DFT results

HSE06 predicts that B2 CaTe (at a pressure of 1.5 GPa) has a volume of 29.1 Å³ per atom. As measured, CaTe (Fm-3m) at ambient pressure has a volume of 31.93 Å³/atom (diffraction).
HSE06 gives Ti3PbO7 in P21/m, monoclinic (+1.5% [010] uniaxial strain) a calculated band gap of 3.28 eV.
r²SCAN gives Rb2LiAuH6 in I4/mmm (-0.5% uniaxial strain along [100]) a volume of 15.9 Å³ per atom.
DD-RSH-CAM predicts that C14H18Au2Cl4N2 in C2/m, monoclinic (-0.75% isotropic strain within the (001) plane) has a calculated smallest direct gap of 4.070 eV.